DFT results

Compound, Symmetry, System, experiment, Theory, Remark, Result
PdNa2H4, No. 139, "Fe incorporated on the Pd sublattice, 1/4 substitution", -, r2SCAN, doubtful, c-axis lattice parameter 6.449 Å; atomic volume change ΔΩ/Ω_0 -0.375 %
CsPO2H2, No. 62, -, "a = 8.378, b = 6.627, c = 7.917 Å (298 K, diffraction, on the paper's own axes)", HSE06, doubtful: two programs disagree under PBEsol, c-axis lattice parameter 8.109 Å
K2H6SnO6, No. 148, "Ba incorporated on the K sublattice, 1/8 substitution", -, r2SCAN, doubtful, c-axis lattice parameter 12.92 Å
K2CdTiO4, I-4, -, -, r2SCAN, doubtful: two programs disagree under PBEsol, c-axis lattice parameter 7.955 Å
RhCs4O4, No. 87, "F incorporated on the O sublattice, 1/16 substitution", -, HSE06, not the ground state, c-axis lattice parameter 5.894 Å; mean distance between the dopant and the closest atom 2.742 Å; atomic volume change ΔΩ/Ω_0 2.698 %
BiSb3S6, No. 11, -, -, HSE06, doubtful, c-axis lattice parameter 11.98 Å
Y3Pt2Ni, P4/mmm, "Cu substituting for Ni, 25% Cu", -, r2SCAN, "doubtful: the k-mesh, or the interpolation on it, may be too coarse", c-axis lattice parameter 10.34 Å; avg. dopant–NN distance (8 neighbors) 2.978 Å; atomic volume change ΔΩ/Ω_0 0.596 %
TaHfN, No. 129, -, -, r2SCAN, doubtful, c-axis lattice parameter 7.734 Å